Computed values

compound & space group & system & method & remark & result & measured \\
\hline
W3MoS8 & Imm2 & +4.5% shear strain between [001] and [010] & PBE+D3(BJ) & - & calculated smallest direct gap 1.518 eV & Mo0.25W0.75S2 (alloy, P63/mmc): optical gap = 1.9 eV (1 layer, reflectance contrast at room temperature) \\
orthorhombic Ga2AlSb3 & Imm2 & at 8 GPa & DFT-r2SCAN & - & lattice constant a 4.194 Å; lattice constant b 12.57 Å; lattice constant c 5.918 Å; density 5.662 g/cm³; mean distance to the nearest neighbour 2.560 Å; mean distance from the Sb site to its 4 nearest neighbours 2.565 Å & - \\
pyrochlore indium germanate & - & at 3 GPa & PET-MAD-S 1.6 (machine-learned potential) & - & volume 10 Å³ per atom & In2Ge2O7 (C2/m) at ambient pressure: volume = 12.73 Å³/atom (300 K, diffraction) \\
Ge3Si3N8 & Pm & +2.4% biaxial strain in the (100) plane, other dimensions held & DFT-PBE & - & mean electron effective mass 0.33 electron masses & - \\
cubic SiTi & Fm-3m & biaxially strained by -1% in the (001) plane & DFT-r2SCAN & without LO-TO splitting & highest zone-center phonon frequency 417 cm⁻¹ & - \\
hexagonal zirconium monosulfide & P-6m2 & lattice fixed to that of TiS & DFT-PBEsol & - & density of states within about 0.2 eV of the Fermi level 0.177 states/eV per atom; mean Fermi velocity 2.898 10⁵ m/s & - \\
trigonal GaIn2N2As & P3m1 & - & PET-OMat-S (machine-learned potential) & without LO-TO splitting & highest zone-center phonon frequency 564 cm⁻¹ & - \\
Ge4SSe3 & Pm & - & DFT-r2SCAN & - & calculated band gap 1.0 eV & GeS0.25Se0.75 (alloy, Pnma): band gap = 1.27 eV (nanostructure, diffuse reflectance) \\